Computed values

Crystal  Symmetry  System  expt.  Method  Volume per atom [A^3/atom]
Zr2Si2TeSe  P4mm, No. 99  -2% biaxial strain in the (110) plane  -  DFT-HSE06  19.6
Sc6PdAuIn4  I4/mmm  -  -  PET-MAD-S 1.6 (machine-learned potential)  21.2
Ca4PtPd  C2/m  -  -  DFT-HSE06  33.2
Eu6STe5  C2/m  -  -  MACE-MPA-0 (machine-learned potential)  33.1
brownmillerite-type Sr2In2O5  -  +1.2% biaxial strain in the (100) plane  unstrained Sr2In2O5 (Ima2): volume = 15.46 Å³/atom (diffraction)  DFT-r2SCAN  15.8
Sn2TiS3Se3  P3m1, No. 156  -  -  r²SCAN+D3(BJ)  23.3
PdPt5Ag2  Immm  +0.8% uniaxial strain along [001]  -  PET-OMat-S (machine-learned potential)  16.0
Ca2CuNi2  Immm  -  -  r²SCAN+rVV10  18.0
CuAl3As2Te2  P-4m2  -  -  DFT-r2SCAN  25.0
BaB2SiSe6  P1  -  -  PET-MAD-S 1.6 (machine-learned potential)  22.8
Mg2Cd3Se3Te2  R3m, No. 160  -3.6% uniaxial strain along [0001]  -  DFT-HSE06  30.0
SiN2  Pa-3  -  -  r²SCAN+D3(BJ)  7.2
FrCs3Br4  Cmmm  -0.75% biaxial strain in the (010) plane  -  DFT-PBEsol  46.6
LaYPd2O5  Pm  -  -  DFT-PBEsol  13.0
Mg2Si2GeO8  C2, No. 5  -  -  MACE-MPA-0+D3(BJ) (machine-learned potential)  9.5
ordered Ta0.5Nb0.5As2  Cm, No. 8  -3% uniaxial strain along [001]  -  DFT-PBEsol  17.4